Calculated properties

1. V5B2Si T2 phase, +1% uniaxial strain along [001]: DFT (r2SCAN) unit cell dimension a 5.747 Å, unit cell dimension c 10.81 Å, mass density 5.662 g/cm3, mean NN distance 2.178 Å, minimum first-shell coordination distance d_min of V 2.229 Å, longest V bond length in the first coordination shell 2.704 Å [experiment: unstrained V5B2Si (T2, I4/mcm): a = 5.81, c = 10.79 Å (X-ray powder diffraction)]
2. CuCdAlO3 (P3m1): MACE-MPA-0 (machine-learned potential) (remark: without LO-TO splitting) highest optical phonon frequency at Γ 566 cm⁻¹
3. ordered Hg0.5Zn0.5S (P3m1): HSE06@PBE theoretical VBM–CBM gap 1.30 eV
4. HfZrSi2O8 (I-4): SevenNet-0+D3(BJ) (machine-learned potential) cell volume per atom 9.8 Å3/atom
5. SrTi2HfO6 (R32), at 1.5 GPa: DFT (r2SCAN) net spin moment 0.19 μB/atom
6. Sn3GeSi2N8 (Pm), +1.5% biaxial strain in the (010) plane, other dimensions held: DFT (PBEsol) mean NN distance 1.854 Å, minimum first-shell coordination distance d_min of N 1.750 Å, longest N bond length in the first coordination shell 2.052 Å
7. ordered In0.8Al0.2P (R3m), +2% uniaxial strain along [0001], other dimensions held: DFT (PBEsol) direction-averaged hole mass mh (harmonic mean) 0.157 m_0, strain energy per atom 3.899 meV/atom, uniaxial stress (+ tensile, − compressive) 2.564 GPa
8. BiSbTe3 (Cc): DFT (PBEsol) unit cell dimension a 11.22 Å, lattice parameter b 7.815 Å, unit cell dimension c 7.741 Å, mass density 7.360 g/cm3, mean NN distance 2.937 Å, lattice parameter β (conventional cell) 108.4 deg
9. WReSSe3 (P3m1): PBE+D3(BJ) unit cell dimension a 3.259 Å, unit cell dimension c 12.47 Å, mass density 9.251 g/cm3, mean NN distance 2.483 Å, minimum first-shell coordination distance d_min of Se 2.533 Å, longest Se bond length in the first coordination shell 2.549 Å
10. titania (Pbcn), on the lattice of SnO2: revPBE theoretical smallest valence-to-conduction band gap at the same k-point 2.275 eV [experiment: unstrained TiO2 (anatase, I41/amd): smallest direct gap 3.5 eV]
11. Hf3TaS3Se5, freestanding sheet, +1% biaxial strain in its plane: DFT (r2SCAN) density of states within about 0.2 eV of the Fermi energy 0.288 states/eV per atom
12. BeTaMoNi3 (P-3m1): DFT (PBE) cell volume per atom 12.1 Å3/atom
13. rutile-type zirconium dioxide: PBE0@PBE theoretical smallest valence-to-conduction band gap at the same k-point 6.299 eV [experiment: ZrO2 (monoclinic, P21/c): smallest direct gap 5.3 eV (electron energy loss spectroscopy)]
14. MnFeNi2 (Pmmm), +1% biaxial strain in the (001) plane: PET-OMat-S (machine-learned potential) (remark: doubtful: it relaxed to a cell whose proportions differ from the given one's by over 8%) strain energy per atom 1.941 meV/atom, mean in-plane stress σ∥ (positive = tensile) 2.682 GPa
15. ordered Ti0.5Hf0.5O2 (F-43m): DFT (PBEsol) wavenumber of the lowest-lying optical phonon at the Brillouin zone centre (negative if imaginary) 41.70 cm⁻¹, ε∞ (isotropic average) 2.711, n∞ (orientational average) 1.646, signed birefringence (nε − nω) 0.000 [experiment: Ti0.5Hf0.5O2 (orthorhombic, Pbcn): refractive index 2.08 (film, at 550 nm, as deposited, XPS Hf:Ti 0.48:0.52)]
16. ordered Ge0.75Si0.25O2 (R-3), +2.4% biaxial strain in the (0001) plane: DFT (PBE) theoretical VBM–CBM gap 1.18 eV